sodium magnesium fluoride [#62]; PBE+D3; volume: 11.4 Å^3/atom; vs expt.: volume 11.27 Å³/atom (275 K, diffraction)
Re<sub>2</sub>C [#194]; BEEF-vdW; volume: 11.7 Å^3/atom
Cu2NiSn [Fm-3m]; r2SCAN meta-GGA; volume: 13.5 Å^3/atom; vs expt.: volume 13.26 Å³/atom (diffraction)
potassium sulfate [#62]; rev-vdW-DF2; volume: 15.4 Å^3/atom; vs expt.: volume 15.50 Å³/atom (diffraction)
InSb<sub>2</sub>Se<sub>4</sub>Br [#12]; r2SCAN+rVV10; volume: 27.7 Å^3/atom; vs expt.: volume 27.35 Å³/atom (293 K, diffraction)
FeSi-type osmium monosilicide [#198]; HSE06 hybrid DFT; volume: 13.3 Å^3/atom; vs expt.: volume 13.22 Å³/atom (diffraction)
sodium chlorate [#198]; r2SCAN meta-GGA; volume: 14.1 Å^3/atom; vs expt.: volume 14.12 Å³/atom (diffraction)
alamosite (lead metasilicate); HSE06+D3; volume: 14.5 Å^3/atom; vs expt.: volume 14.93 Å³/atom (diffraction)
lanthanum copper oxytelluride [#129]; RPBE; volume: 21.4 Å^3/atom
orthorhombic bismuth tantalate; r2SCANh; volume: 13.8 Å^3/atom; vs expt.: volume 13.72 Å³/atom (diffraction)
rock-salt NaCl [Fm-3m]; rVV10; volume: 21.9 Å^3/atom; vs expt.: volume 22.42 Å³/atom (295 K, diffraction)
AgI [F-43m]; DFT (PBEsol); volume: 33.6 Å^3/atom; vs expt.: volume 34.31 Å³/atom (diffraction)
Sc<sub>5</sub>Sn<sub>3</sub> [#193]; PBE0; volume: 23.2 Å^3/atom; vs expt.: volume 22.85 Å³/atom (diffraction)
scheelite-type barium tungstate; PBE+U; volume: 17.4 Å^3/atom
wolframite nickel tungstate; vdW-DF3-opt2; volume: 10.6 Å^3/atom; vs expt.: volume 10.65 Å³/atom (diffraction)
LuAu<sub>2</sub> [#139]; revPBE+D3; volume: 19.2 Å^3/atom